r²SCAN predicts that PtMn2SrTe6 (space group Pm) has a total magnetic moment per atom of 0.00 Bohr magnetons per atom.
r2SCAN+DMFT at 600 K with a fixed double counting, paramagnetic predicts that TaVRu2 (space group Fm-3m) (double counting: fixed, bands: r2scan, kelvin: 600) has a PM-state E_gap (DMFT) of 0.0 eV, a DMFT mass enhancement 1/Z of 1.50, a DMFT Sommerfeld coefficient C_el/T per formula unit of 21.9 mJ/(mol K²), a maximum persistent local moment μ_loc (one Cartesian component, paramagnetic DMFT) of 0.90 μ_B and a maximum root-mean-square z component of the instantaneous local moment in DMFT of 2.04 μ_B.
HSE06 gives potassium tetrahydrogallate (KGaH4) (space group Pnma) a calculated minimum direct energy gap of 6.35 eV.
r2SCAN+U linear response, Monte Carlo predicts that Fe2O5P (space group I41md) (transition: Néel) has a Néel temperature from linear-response theory of 358 K. Experiment gives Fe2O5P (Pnma) a Néel temperature of 250 K.
r²SCAN predicts that a (100)-oriented surface of gadolinium orthosilicate (Gd2SiO5) (space group P21/c) has a γ_surf of 0.85 J/m².
r²SCAN predicts that germanium (Ge) (space group I41/a) has a K_0 of 64 GPa. In experiments on Ge (diamond cubic, Fd-3m), the bulk modulus is 77 GPa.
r²SCAN gives Al4FeMn (space group P4/mmm) (NSP calculation) a heat of formation of -0.15 eV/atom.
HSE06 predicts that ZrP2O5F4 (space group P21/m) has a calculated electronic band gap of 6.38 eV.